- Cd4Te2SeS [I-42m]: HSE06 calculated VBM–CBM gap 1.34 eV
- Ca$_{2}$NBr (calcium nitride bromide) [R$\bar{3}$m]: HSE06 calculated VBM–CBM gap 3.52 eV
- Cu$_{2}$GeO$_{3}$ [Cc]: HSE06 calculated VBM–CBM gap 1.55 eV
- YCoGa3Ge [I4mm]: r2SCAN calculated VBM–CBM gap 0.00 eV
- high-temperature clinoenstatite (magnesium metasilicate) [C2/c]: HSE06 calculated VBM–CBM gap 6.58 eV; vs experiment: MgSiO3 (enstatite, Pbca): band gap = 8.8 eV (300 K, normal-incidence specular reflectance)
- Ba6N3Br2F [C2/m]: HSE06 calculated VBM–CBM gap 1.95 eV
- CaIrF$_{6}$ [R$\bar{3}$]: HSE06 calculated VBM–CBM gap 2.10 eV
- Sc$_{2}$TeS$_{2}$ [Fddd]: HSE06 calculated VBM–CBM gap 0.68 eV
- MgCr2S4 [Fd-3m]: r2SCAN+rVV10 calculated VBM–CBM gap 1.66 eV
- RbCu$_{2}$S$_{3}$ [Cmcm]: HSE06 calculated VBM–CBM gap 0.00 eV
- RaMn$_{2}$Sb$_{2}$ [P$\bar{3}$m1]: HSE06 calculated VBM–CBM gap 0.85 eV
- ZnCoFe$_{4}$O$_{8}$ [F$\bar{4}$3m]: HSE06 calculated VBM–CBM gap 1.88 eV; vs experiment: ZnCoFe4O8 (alloy, Fd-3m): band gap = 1.31 eV (diffuse reflectance)
- BaMg$_{2}$Sb$_{2}$ [P$\bar{3}$m1]: r2SCAN+rVV10 calculated VBM–CBM gap 1.16 eV
- CdAlSbTe [R3m]: r2SCAN+rVV10 calculated VBM–CBM gap 0.00 eV
- rock-salt ZnO [Fm-3m]: HSE06 calculated VBM–CBM gap 2.74 eV; vs experiment: ZnO (wurtzite, P63mc): band gap = 3.35 eV (300 K, direct)
- BaSr$_{2}$AlO$_{4}$F [I4/mcm]: HSE06 calculated VBM–CBM gap 6.12 eV
- KAgSe2 [Pmmm]: r2SCAN+rVV10 calculated VBM–CBM gap 0.00 eV
- ScGeSe$_{3}$ [Cmc2$_{1}$]: HSE06+D3 calculated VBM–CBM gap 0.00 eV
- Ge$_{4}$As$_{2}$Te$_{7}$ [R$\bar{3}$m]: HSE06 calculated VBM–CBM gap 0.33 eV
- Cs$_{3}$AuPb$_{4}$ [Pmmn]: HSEsol calculated VBM–CBM gap 0.83 eV
- dehydroxylated pyrophyllite (Al$_{2}$Si$_{4}$O$_{11}$) [P$\bar{1}$]: r2SCAN+rVV10 calculated VBM–CBM gap 4.84 eV
- PtVO4 [I41md]: HSE06 calculated VBM–CBM gap 2.08 eV
- AgInSiS4 [I-4]: an optimally tuned hybrid with spin-orbit coupling calculated VBM–CBM gap 3.54 eV
- half-Heusler TiPdSn [F$\bar{4}$3m]: HSE06 calculated VBM–CBM gap 0.73 eV
- orthorhombic distrontium germanide [Pnma]: HSE06 calculated VBM–CBM gap 0.81 eV
- β-sodium monouranate [Pbca]: HSE06 calculated VBM–CBM gap 4.04 eV
- BaSr2(PO4)2 [R-3m]: r2SCAN calculated VBM–CBM gap 6.39 eV
- SrBeF$_{4}$ (strontium tetrafluoroberyllate) [P2$_{1}$/c]: HSE06 calculated VBM–CBM gap 10.08 eV
- Ag3PO4 [P-3m1], permittivity: HSE06: an optimally tuned hybrid with spin-orbit coupling and HSE06's permittivity calculated VBM–CBM gap 2.63 eV
- Tl$_{3}$OCl [P6$_{3}$/mmc]: HSE06 calculated VBM–CBM gap 1.99 eV
- pyrochlore LHO [Fd$\bar{3}$m]: HSE06 calculated VBM–CBM gap 5.95 eV; vs experiment: La2Hf2O7 (Fd-3m): band gap = 5.6 eV (film, photoconductivity)
- cubic zirconium(IV) oxide [Fm$\bar{3}$m]: HSE06 calculated VBM–CBM gap 4.98 eV; vs experiment: band gap = 5.8 eV (cubic fluorite, indirect)